DFT results

compound	space group	system	theory	remark	result	experimental value
MgYAuPb	F-43m	(001) plane strained biaxially by -1%	SevenNet-0 (machine-learned potential)	-	lowest optical phonon at the zone centre (negative if imaginary) 47.47 cm⁻¹	-
WMo3O12	Pm	(001) plane strained biaxially by +0.75%	rev-vdW-DF2	-	hole mass (harmonic mean over directions) 1.851 m_e; energy relative to the unstrained cell 1.071 meV/atom; mean in-plane stress, positive in tension 1.878 GPa	-
matlockite-type SrFBr	P4/nmm	+5.4% shear strain between [001] and [110]	WC	-	mean electron mass 0.51 electron masses	-
ScNbH2	Pmmm	+2.4% biaxial strain in the (100) plane	PET-MAD-S 1.6 (machine-learned potential)	-	volume 12.1 Å³ per atom	-
Ni2Cu3Al3	P4mm	at a pressure of 10 GPa	BLYP	-	density of states within about 0.2 eV of the Fermi level 0.369 states/eV per atom	-
zinc-blende magnesium sulfide	-	uniaxially strained by +0.75% along [111]	r²SCAN	-	lattice constant a 5.669 Å; density 2.055 g/cm³; mean distance to the nearest neighbour 2.454 Å; shortest distance from Mg to its first shell of neighbours 2.454 Å; longest distance from Mg to its first shell of neighbours 2.459 Å; mean transverse strain -0.203 %	unstrained MgS (cubic, Fm-3m): density = 2.68 g/cm³ (298 K); unstrained MgS (zincblende, F-43m): a = 5.62 Å
arsenic triselenide	C2/m	(100) plane strained biaxially by +2%	r²SCAN	doubtful	computed band gap 0.55 eV	unstrained As2Se3 (amorphous): optical gap = 1.76 eV (298 K, Tauc gap)
L10 PtFe	P4/mmm	-	GGA-PBEsol	-	lattice constant a 3.174 Å; lattice constant c 2.696 Å; density 15.34 g/cm³; mean distance to the nearest neighbour 2.618 Å	a = 2.724, c = 3.72 Å (X-ray diffraction); PtFe (tetraferroplatinum, tetragonal, P4/mmm): density = 15.16 g/cm³
In3Al2As2Sb3	Imm2	uniaxially strained by -1% along [001]	GGA-PBE	-	volume 31.0 Å³ per atom	-
SnBiSbS4	-	sheet	HSE06@PBE	doubtful	ionization potential 6.14 eV	-
NbMoIr6	P-6m2	at a pressure of 2.5 GPa	GGA-PBEsol	-	density of states within about 0.2 eV of the Fermi level 0.456 states/eV per atom	-
CsRbLu2Se4	P-1	atomic ordering with P-1 symmetry	SevenNet-l3i5 (machine-learned potential)	-	bulk modulus 35 GPa	-
TaW2Mo	C2/c	-	DFT-LDA	doubtful: it includes the strain energy of another functional's geometry	energy relative to the C2/m order with 44% unlike pairs 0.145 meV/atom	-
Ru2Co3Zn5	P-6m2	-	SevenNet-0 (machine-learned potential)	without LO-TO splitting	top optical phonon 291 cm⁻¹	-
GeSc2Se2Te2	I-4m2	-	r²SCAN	-	volume 26.6 Å³ per atom	-
TaSbO5	C2/m	-	PBE+U	doubtful	hole mass (harmonic mean over directions) 2.248 m_e	-
manganese ditelluride	Pa-3	-	HSE	-	net moment 1.14 μB per atom	-
rhombohedral lithium niobate	R3c	uniaxially strained by -3% along [11-20]	GGA-PBEsol	-	volume 10.4 Å³ per atom	unstrained LiNbO3 (R3c): volume = 10.62 Å³/atom (diffraction)
SnCdSe2	-	isolated sheet, ε_xx = +3%, other strain components zero, x ∥ shortest lattice vector	WC	-	hole mass (harmonic mean over directions) 0.666 m_e	-
PbGePBr	Pmn21	-2% biaxial strain in the (010) plane	rev-vdW-DF2	-	lattice constant a 3.793 Å; lattice constant b 11.66 Å; lattice constant c 4.527 Å; density 6.483 g/cm³; mean distance to the nearest neighbour 2.652 Å; shortest distance from P to its first shell of neighbours 2.382 Å	-
MnCoNi6	P4/mmm	(001) plane strained biaxially by -1.6%	GGA-PBEsol	-	net moment 1.12 μB per atom	-
rutile hafnium oxide	-	-	GW (G0W0@PBE)	-	computed band gap 5.73 eV	HfO2 (monoclinic, P21/c): band gap = 5.8 eV
Hf2TiS3Se3	-	sheet, +1% biaxial strain in its plane	PET-OMat-S+D3(BJ) (machine-learned potential)	without LO-TO splitting	top optical phonon 319 cm⁻¹	-
LiAuCl2	P4/mmm	-	PET-OMat-S (machine-learned potential)	-	lowest optical phonon at the zone centre (negative if imaginary) -131.5 cm⁻¹	-